DFT results

According to rVV10, As on the S site in monoclinic AgAuS in P21/m, #11 (sublattice concentration 1/12) has a substitution energy of 1.12 eV.
According to r2SCAN, Na3AsS4 in Pmn21 (remark: doubtful: two programs disagree under PBEsol) has a refractive index at 193 nm of 2.311.
According to r2SCAN, a neutral missing Mo atom in tetragonal Co3IrMoNi3 in P-4m2, #115 (32-atom supercell, elemental reference states) has a formation energy of 1.34 eV.
According to r2SCAN, monoclinic N4OSc6 in C2/m, #12 has a formation energy of -2.23 eV/atom.
According to PBEsol, a neutral missing Au atom (next to 10 Au and 2 Pt) in cubic Au7Pt in Fm-3m, #225 (32 atoms per supercell) has a density of states within about 0.4 eV of the Fermi level of 0.304 states/eV per atom.
According to r2SCAN, a neutral Te vacancy in Cd2ZnS2Te in Cm (36-atom cell) has a mean outward shift of the defect site's first shell of neighbours of -0.134 Å and a largest shift of a host atom of 0.760 Å.
At the PBEsol level, a (100)-oriented surface of tetragonal AgAl2Cu4 in I4/mmm, #139 (d_slab = 6.0 Å) (remark: doubtful: the cells may differ in a second way, such as a distortion that only some of them made, so their differences needn't come from the stated change) shows a work function of 4.21 eV.
According to PET-OMAD-S (machine-learned potential), orthorhombic NbPd2 in Immm, #71 has a formation energy of -0.46 eV/atom.
According to r2SCAN, the (100) surface of CaMnRhP2 in I-4m2 (3.9 Å film) has an electron affinity of 3.31 eV.
According to vdW-DF, NaLiPdZnO4 in P2/m (remark: doubtful: the cell and its end members may not have kept one structure) has an energy of mixing from Na2PdZnO4 and Li2PdZnO4 in the P2/m structure of 44.96 meV/atom.
When undoped Ag2Cs2S4Ti (P42/mcm) is measured, the band gap is 2.44 eV (optical absorption). At the HSE06 level, Sb on the Ti site in tetragonal Ag2Cs2S4Ti in P42/mcm, #132 (sublattice concentration 1/4) (remark: doubtful) shows a calculated widest gap near the Fermi level of 0.756 eV.
At the PBEsol level, a (010)-oriented film of Ag3O4 (silver(II,III) oxide) (thickness ≈ 9 Å, N substituted for the outermost O) shows a density of states within about 0.2 eV of the Fermi level of 0.415 states/eV per atom.
According to PBEsol, a (110)-oriented surface of tetragonal AgBO2 (silver metaborate) in I-42d, #122 (d_slab = 8.2 Å) has an ionization energy of 5.83 eV.
At the PBEsol level, a (10-10)-oriented surface of hexagonal NiPt5 in P-62m, #189 (d_slab = 8.1 Å) shows a surface energy of 2.25 J/m2.
At the PBEsol level, monoclinic AgBa2Pb2Zn in C2/m, #12 shows a mean distance from Zn to its 3 nearest neighbours of 2.722 Å and a mean distance from Ag to its 3 nearest neighbours of 2.815 Å.
At the PBEsol+DMFT level, tetragonal FeHgPd6 in P4/mmm, #123 shows a largest lasting moment of a d shell in the paramagnet of 3.017 μB and a largest instantaneous moment of a d shell of 3.123 μB.
According to r²SCAN+D3(BJ), tetragonal As2CaLa2 in P4/mbm, #127 has a density of states within about 0.2 eV of the Fermi level of 0.344 states/eV per atom.
According to r2SCAN, In substituting for Zn (site 1 of 2) in AgZn2Ga in R3m (25% In) has a density of states within about 0.4 eV of the Fermi level of 0.284 states/eV per atom.
According to r²SCAN+rVV10, a (100)-oriented surface of orthorhombic nickel diselenide (d_slab = 12.1 Å) has a density of states within about 0.2 eV of the Fermi level of 0.695 states/eV per atom.
According to LDA, cubic H8Np3Y in Pm-3m, #221 has a bulk modulus of 90 GPa.
At the HSE06 level, MgMoN2 in P63/mmc shows a calculated widest gap near the Fermi level of 1.258 eV and a calculated gap between filled and empty levels of 1.258 eV.
At the LDA level, the (11-20) surface of Ca3InO in P63/mmc (13.7 Å film) (remark: doubtful: it includes the strain energy of another functional's geometry) shows a surface energy of 1.10 J/m2.
At the PBEsol level, tetragonal Al3MnNi2 in P4/mmm, #123 (remark: without LO-TO splitting) shows a highest zone-center phonon frequency of 359 cm-1.
At the PBEsol level, a neutral missing Pt atom in trigonal AuGa2Pt in P-3m1, #164 (36-atom supercell, elemental reference states) shows a formation energy of 1.63 eV.
According to r2SCAN, Bi on the Mo site in CGaMo2 MAX phase in P63/mmc, #194 (sublattice concentration 1/16) has a lattice constant a of 3.094 Å, a lattice constant c of 13.27 Å, a mean distance from the doped site to its 3 nearest neighbours of 2.650 Å and a change in volume per atom of 3.896 %.
According to LAK, tetragonal Pd2PtYb in P4/mmm, #123 has a density of states within about 0.4 eV of the Fermi level of 0.738 states/eV per atom.
According to r2SCAN, A15 Cr3Pt has a density of states within about 0.4 eV of the Fermi level of 1.325 states/eV per atom.
According to PET-OMat-S (machine-learned potential), a neutral Pt vacancy in MgPt3 in Pm-3m (32-atom cell, Pt-rich) has a formation energy of 1.62 eV.
At the r²SCAN+rVV10 level, Co on the Ni site (next to 3 Ge, 3 Ni, 1 Pt and 3 Si) in monoclinic Ge3Ni5Pt3Si5 in Cm, #8 (sublattice concentration 1/10) shows a density of states within about 0.4 eV of the Fermi level of 0.299 states/eV per atom.
According to r²SCAN+SOC, Re substituting for Cu in Pt7Cu in Fm-3m (1 in 4) (remark: doubtful) has a density of states within about 0.4 eV of the Fermi level of 1.086 states/eV per atom.
According to r²SCAN+SOC, trigonal GeLa3S2 in P-3m1, #164 (remark: doubtful: it includes the strain energy of another functional's geometry) has a formation energy of -1.97 eV/atom.
According to r2SCAN, chalcopyrite MgSb2Sn has a hole mass (harmonic mean over directions) of 0.148 m_e.